Simulation summary

Q: What does DFT (LDA) give for CoAgAl2 (space group #123) (-1.2% biaxial strain in the (001) plane)?
A: The magnetic moment per atom is 0.00 Bohr magnetons per atom.

Q: What does HSE06@PBE give for Sr2ZrSnO6 (space group #87)?
A: The theoretical minimum direct band gap is 6.062 eV.

Task: estimate the rev-vdW-DF2 result for GeBi2Sb2Te7 (space group #156) (remark: doubtful: the gap is so narrow that the bands may be inverted).
Answer: electron effective mass 0.11 m_e

Task: estimate the DFT-PBE result for ZrNbCN (space group #99) (P4mm order with 33% unlike pairs).
Answer: theoretical bandgap energy 0.00 eV

As measured, LiTaO3 (R3c) has a smallest direct gap of 4.9 eV (298 K).
Task: estimate the HSE06@PBE result for LiTaO3 (space group Cmcm).
Answer: theoretical minimum direct band gap 5.666 eV

Task: estimate the RPBE+D3 result for Li2AgF3 (space group #193) (remark: doubtful).
Answer: mh* (harmonic average over directions) 1.296 m_e

Task: estimate the PBE+D3(BJ) result for Mg10TlAl (space group #5) (on the lattice of Mg10TlIn).
Answer: density of states within about 0.4 eV of the Fermi energy 0.360 states/eV per atom

Task: estimate the GFN1-xTB (tight binding) result for Ga6P4SbAs (space group #8).
Answer: Debye temperature derived from elastic moduli 323.2 K

Task: estimate the DFT-PBE result for Cd2LaTaN4 (space group I-4m2).
Answer: theoretical bandgap energy 0.00 eV

In the lab, TiO2 (P42/mnm) at ambient pressure shows a volume of 10.41 Å³/atom (diffraction).
Q: What does PET-MAD-S 1.6 (machine-learned potential) give for TiO2 (titanium(IV) oxide) (space group #137) (at 8 GPa)?
A: The cell volume per atom is 9.4 A^3/atom.

Task: estimate the PET-OMat-S (machine-learned potential) result for RuCoNiSi6 (space group #156).
Answer: lowest optical phonon frequency at Γ (imaginary shown as negative) 81.53 cm^-1

Task: estimate the HSEsol result for ScGa3O6 (space group #164).
Answer: theoretical bandgap energy 3.69 eV

Q: What does GW (G0W0 from LDA) give for rock-salt CsF (space group Fm-3m)?
A: The theoretical minimum direct band gap is 8.823 eV.

Q: What does DFT (LDA) give for ordered Mg0.2Zn0.8S (space group #160) (at 4 GPa)?
A: The relative change in volume ΔV/V0 is -4.418 %.

Task: estimate the DFT-r2SCAN result for Th2InH4 (space group I4/mcm).
Answer: K0 99 GPa

Task: estimate the MACE-MPA-0 (machine-learned potential) result for Re2RuPtSi2 (space group #31) (-0.8% biaxial strain in the (010) plane).
Answer: elastic strain energy 1.308 meV/atom and mean in-plane normal stress in the tension-positive convention -1.972 GPa

Task: estimate the DFT-r2SCAN result for a sheet of Al4TeSeS2.
Answer: theoretical bandgap energy 1.85 eV

Q: What does PET-OMat-S (machine-learned potential) give for CuRhAl (space group #47)?
A: The formation energy per atom is -0.31 eV per atom.

Task: estimate the DFT-PBE result for AgAl (space group #166) (on the lattice of InAl).
Answer: density of states within about 0.2 eV of the Fermi energy 0.424 states/eV per atom and Fermi-surface average of vF 10.13 10⁵ m/s

Task: estimate the Stillinger-Weber (force field) result for ordered Cd0.4Zn0.6Se0.2Te0.8 (space group #160) (at 1.5 GPa).
Answer: cell volume per atom 28.5 A^3/atom

Q: What does vdW-DF-C09 give for K2NiF4-type dibarium stannate (-3.6% biaxial strain in the (001) plane, other dimensions held)?
A: The elastic strain energy is 38.02 meV/atom and the mean in-plane normal stress in the tension-positive convention is -11.30 GPa.

Q: What does DFT-PBE give for TiVGeSi3 (space group #5) (+1.6% uniaxial strain along [001])?
A: The density of states within about 0.2 eV of the Fermi energy is 0.351 states/eV per atom, the elastic strain energy is 3.456 meV/atom and the uniaxial stress (tension positive) is 4.928 GPa.

Task: estimate the DFT (LDA) result for ordered Ge0.1Si0.9 (space group #160).
Answer: cell volume per atom 20.0 A^3/atom

Q: What does WC give for bcc wolfram (remark: doubtful)?
A: The density of states within about 0.2 eV of the Fermi energy is 0.471 states/eV per atom.

Task: estimate the DFT-r2SCAN result for ordered Si0.5Ge0.5 (space group #166) (on the lattice of SiSn).
Answer: K0 21 GPa

When GaInO3 (β-Ga2O3 type, C2/m) is measured, the band gap is 3.3 eV (approximate).
Task: estimate the HSE06@PBE result for GaInO3 (space group #155).
Answer: theoretical minimum direct band gap 3.348 eV

Task: estimate the DFT-PBEsol result for NbSiO4 (space group Cmmm).
Answer: density of states within about 0.2 eV of the Fermi energy 0.197 states/eV per atom

Q: What does DFT-PBEsol give for Cr3Si-type Ti3Pt?
A: The density of states within about 0.2 eV of the Fermi energy is 1.218 states/eV per atom.

Q: What does SevenNet-l3i5 (machine-learned potential) give for Cs2TlBiBr6 (space group #225)?
A: The cell volume per atom is 44.3 A^3/atom.

Task: estimate the DFT-PBE result for LiLu4AlTe8 (space group #216) (remark: doubtful: it includes the strain energy of another functional's geometry).
Answer: formation energy per atom -1.11 eV per atom

Q: What does DFT-PBEsol give for CdZn2S3 (space group #156) (+1.6% biaxial strain in the (0001) plane)?
A: The electron effective mass is 0.15 m_e.

Task: estimate the DFT-r2SCAN result for PbPdS2 (space group #74) (at 2 GPa).
Answer: cell volume per atom 21.4 A^3/atom